Simulation summary

Within GGA-PBEsol, Al5Cu4Pt3 (Cmm2) is found to have a mean density of states in a window of roughly ±0.4 eV centred on EF of 0.328 states/eV per atom.
Within rVV10, vanadium(III) oxychloride (Pmmn) (biaxial ε∥ = +2.25%, (001) plane) (remark: without LO-TO splitting) is found to have a highest-frequency Γ mode without LO–TO splitting of 550 cm-1.
dibarium silicide (Fm-3m) (biaxial ε∥ = +1.5%, (001) plane) was studied in CHGNet 0.3.0+D3(BJ) (machine-learned potential), where its average volume per atom equals 40.7 Å³ per atom.
Within GGA-PBEsol, ordered Hf0.25Zr0.75O2 (Cmmm) (at a pressure of 4 GPa) is found to have an effective mass of electrons of 0.77 m_0.
ordered Si0.5Ge2.5N4 (Pm) (+3% biaxial strain in (001), no Poisson relaxation) was studied in HSE06@PBE, where its calculated direct gap Eg,dir equals 3.356 eV.
WMoO6 (P4/mmm) (at 4 GPa) was studied in PET-OMat-S (machine-learned potential), where its average volume per atom equals 13.9 Å³ per atom.
Within DFT-LDA, C2Zr3 (P63/mmc) (remark: doubtful: it includes the strain energy of another functional's geometry) is found to have a ΔHf of -0.78 eV per atom.
When unstrained MoO6Sr2Zn (I4/m) is measured, the band gap is 2.7 eV (powder, diffuse reflectance). Within PBE0@PBE, MoO6Sr2Zn (Fm-3m) (biaxial ε∥ = +2.25%, (110) plane) is found to have a calculated energy gap of 4.66 eV.
Within GGA-PBEsol, Co2NiRh (P3m1) (in the RuRhCo2 lattice) is found to have a total magnetic moment per atom of 1.18 Bohr magnetons per atom.
CdCsGdSe3 (Cmcm) was studied in PBE+U, where its ΔHf equals -1.60 eV per atom.
AlB5N6 (P-62m) was studied in PBE+D3(BJ), where its average volume per atom equals 9.5 Å³ per atom.
Measurements on KBr (Fm-3m) at ambient pressure find a band gap of 7.4 eV. Within DFT-LDA, rock-salt potassium bromide (at a pressure of 3 GPa) is found to have a calculated direct gap Eg,dir of 4.705 eV.
Within AM05, tetragonal tungsten disilicide is found to have a mean density of states in a window of roughly ±0.2 eV centred on EF of 0.084 states/eV per atom.
An atomically thin sheet of lead(II) oxide was studied in PBEsol+SOC, where its calculated direct gap Eg,dir equals 2.453 eV.
AsBaPPd2 (P4mm) was studied in SCAN, where its mean density of states in a window of roughly ±0.2 eV centred on EF equals 0.310 states/eV per atom.
Within GW (G₀W₀@PBE), ordered Ba0.5Sr0.5HfO3 (P4/mmm) is found to have a calculated energy gap of 5.17 eV.
ordered Mg0.5Zn0.5Te (P3m1) was studied in GW (G₀W₀@PBE), where its calculated direct gap Eg,dir equals 2.334 eV.
C2HgTi2 (P4mm) was studied in MACE-MPA-0 (machine-learned potential), where its lowest q = 0 optical phonon frequency ν_opt (minus sign if imaginary) equals -33.68 cm-1.
GeN2OSi (Cc) was studied in AM05, where its calculated direct gap Eg,dir equals 3.604 eV.
CoFeNi5Pt (P4/mmm) (+2.4% uniaxial deformation along [110]) was studied in GGA-PBE, where its total magnetic moment per atom equals 1.03 Bohr magnetons per atom.
Within WC, O6RuSnSr2 (P4/mmm) (at a pressure of 5 GPa) is found to have a total magnetic moment per atom of 0.05 Bohr magnetons per atom.
Within LAK, aluminum niobate (P-4m2) is found to have a calculated energy gap of 2.67 eV.
Within r2SCAN+D3(BJ), NbS4Ti (P-6m2) (shear strain of +1.12% between the [11-20] and [1-100] directions) is found to have a mean density of states in a window of roughly ±0.2 eV centred on EF of 0.473 states/eV per atom, a strain energy of 0.446 meV per atom and a τ of 0.654 GPa.
Within GGA-PBEsol, Pb4C3Ge (Amm2) (+1% uniaxial strain along [001]) is found to have a unit-cell parameter a of 3.826 Å, a lattice parameter b of 7.926 Å, a cell length c of 11.41 Å, a ρ of 8.997 g/cc, a mean nearest-neighbor separation of 2.356 Å and a distance from germanium to the closest atom in its first coordination shell of 2.600 Å.